First-principles data

Crystal  Symmetry  System  Functional  Remark  Result  lab value
BaRh2Sb  R-3m  substitutional Pb impurity at the Sb site (Pb_Sb), 1 of 8 replaced  r2SCAN+rVV10  -  density of states within about 0.4 eV of the Fermi energy 0.444 states/eV per atom  -
SrCa2Pt9  C2/m  Hf substituting for Ca, 1 in 6  PBEsol  -  density of states within about 0.4 eV of the Fermi energy 0.607 states/eV per atom  -
scheelite-type MoO4Sr  I41/a  substitutional H impurity at the O site (H_O), 6.25% H doping  LDA  -  total spin magnetic moment of the cell 1 μ_B  -
Ge2Sc  Cmcm  (100) surface, 5.8 Å thin film  PBEsol  -  γ_surf 1.63 J/m²  -
Li2NiO2  -  (0001) surface slab, ca. 10 Å thick, outermost lithium exchanged for silver  r2SCAN  -  density of states within about 0.2 eV of the Fermi energy 0.379 states/eV per atom; spin polarisation near the Fermi level 74.79 %; largest local magnetic moment (spin contribution) 1.520 μ_B  -
CaPd2Zn2  I4/mmm  (100) surface, 8.2 Å thin film  HSE06  -  work function Φ 3.65 eV  -
MoTaW2  Pmmm  neutral missing W atom (v_W) (next to 4 Mo and 4 W), calculated in a cell of 32 atoms  r2SCAN  -  average outward displacement of the defect's nearest neighbors -0.024 Å; maximum change in position of a host atom 0.026 Å  -
BaCu2MgSi2  P-3m1  substitutional Zn impurity at the Cu site (Zn_Cu), 5.56% Zn doping  r2SCAN+SOC  -  density of states within about 0.4 eV of the Fermi energy 0.426 states/eV per atom  -
PdSc  Cmcm  (001) surface, 8.9 Å thin film  HSE06  -  calculated band gap 0.00 eV  bulk PdSc (CsCl type, Pm-3m): band gap 0 eV (a metal, no gap)
CeMo2CSi2  P4/mmm  Ga substituting for Si, 1 in 8  HSE06  -  density of states within about 0.4 eV of the Fermi energy 0.521 states/eV per atom  -
TiCu2Al3  Pm  neutral Cu vacancy (11-fold site), 24-atom cell  MS-B86bl  -  density of states within about 0.4 eV of the Fermi energy 0.436 states/eV per atom  -
BaGaIr2Sn  P4/nmm  (100) surface, 4.4 Å thin film  r2SCAN+SOC  doubtful: it includes the strain energy of another functional's geometry  γ_surf 0.78 J/m²  -
Au4Ge3Sr2Zn  P-4m2  neutral missing Ge atom (v_Ge) (4-fold site), calculated in a cell of 30 atoms  HSE06  -  density of states within about 0.4 eV of the Fermi energy 0.355 states/eV per atom  -
NbO-type NW  -  (110) surface, 9.6 Å thin film  r2SCAN  -  work function Φ 3.59 eV  NW (phase not stated): work function 5 eV
ordered HgS0.4Te0.6  I-4m2  -  HSE06  doubtful: it includes the strain energy of another functional's geometry  E_f -0.24 eV/atom  -
BaHgS4Sn  Ama2  -  HSE06  -  calculated largest gap near EF 2.907 eV; calculated E_LUMO − E_HOMO 2.907 eV  band gap 2.77 eV (powder)